Simulation summary

ZrCo6Ge3Si3 (P-6m2), +0.8% biaxial strain in the (0001) plane; DFT (LDA) (remark: doubtful: the average over energy may be far from the value at the Fermi level itself, and can even change the other way); density of states N(E) averaged over approximately EF ± 0.4 eV 0.706 states/eV per atom
ordered Nb0.5Ta0.5Co3 (P4/mmm); DFT-r2SCAN (remark: doubtful: it includes the strain energy of another functional's geometry); formation energy from the elements -0.03 eV per atom
In3GaAs2P2 (P-4m2); MACE-MPA-0+D3(BJ) (machine-learned potential) (remark: without LO-TO splitting); highest optical phonon frequency at Γ 329 cm⁻¹
ordered Si0.5Ge0.5 (P-6m2); DFT-r2SCAN; V/N 21.3 A^3/atom
FeB-type TiSi; DFT-PBEsol; density of states N(E) averaged over approximately EF ± 0.2 eV 0.311 states/eV per atom
ordered Zr0.75Ti0.25N (R-3m), -2% biaxial strain in the (0001) plane; DFT-PBEsol; εzz (z normal to the (0001) plane) 1.678 %
VNbSi2 (R-3m); DFT-r2SCAN; D_calc 5.325 g/cm3; mean nearest-neighbour distance 2.470 Å; a-axis lattice constant 3.617 Å; average V-site bond length (6 nearest neighbors) 2.436 Å
Au4Ag (R-3m); PET-MAD-S 1.6 (machine-learned potential); V/N 17.7 A^3/atom
BaSiO3 (Amm2), -1% biaxial strain in the (001) plane; PBE0@PBE; calculated bandgap 5.90 eV
Pb2Hg3Se5 (I-4m2); PET-MAD-S 1.6 (machine-learned potential); V/N 33.4 A^3/atom
Cu3In2AlO6 (C2/m), +3% biaxial strain in the (010) plane; MACE-MPA-0 (machine-learned potential); ΔE vs. the undeformed cell 19.63 meV/atom; mean in-plane normal stress in the tension-positive convention 7.815 GPa
YIn3N4 (Cmmm); DFT (LDA); formation energy from the elements -0.73 eV per atom
PdNiPb (P4/nmm); DFT-PBEsol; V/N 16.9 A^3/atom
ordered Pd2Si0.5Ge0.5 (P-6m2), at 6 GPa; DFT-PBEsol; V/N 13.8 A^3/atom
Ta6AlSnC4 (P-6m2); DFT-PBEsol; formation energy from the elements -0.56 eV per atom
antifluorite Li2O, +1.2% biaxial strain in the (110) plane; DFT-r2SCAN; V/N 8.0 A^3/atom; vs experiment: unstrained Li2O (Fm-3m): volume = 8.26 Å³/atom (diffraction)
CoAg (R-3m), no spin; RPBE; energy difference ΔE relative to the calculation started from ferromagnetic (FM) order 419.5 meV per Co atom
LuGaAl2O6 (R3); SevenNet-0 (machine-learned potential); B0 180 GPa
Ta5As6 (P6_3/mcm); SevenNet-0 (machine-learned potential) (remark: without LO-TO splitting); highest optical phonon frequency at Γ 219 cm⁻¹
AlGa3O6 (R3), +1.6% biaxial strain in the (10-10) plane; PET-OMAD-S (machine-learned potential); ΔE vs. the undeformed cell 5.648 meV/atom; mean in-plane normal stress in the tension-positive convention 5.871 GPa
alpha-quartz GeO2 (P3_221); DFT-r2SCAN; calculated bandgap 3.79 eV; vs experiment: band gap = 6.6 eV (hexagonal, quartz type)
Mg2TiSiO6 (R3); DFT-PBE; elastic constant C13 79.60 GPa; elastic constant C33 284.4 GPa; elastic constant C44 81.81 GPa; polycrystalline Poisson's ratio ν (Hill average) 0.267; longitudinal wave velocity of the polycrystalline aggregate 8.989 km/s; shear sound speed (polycrystalline) 5.066 km/s
CsMgCl3 (R-3m); MACE-MPA-0 (machine-learned potential); B0 19 GPa
Cs2GeCl6 (Fm-3m), -0.75% biaxial strain in the (001) plane; DFT-PBEsol (remark: without LO-TO splitting); highest optical phonon frequency at Γ 295 cm⁻¹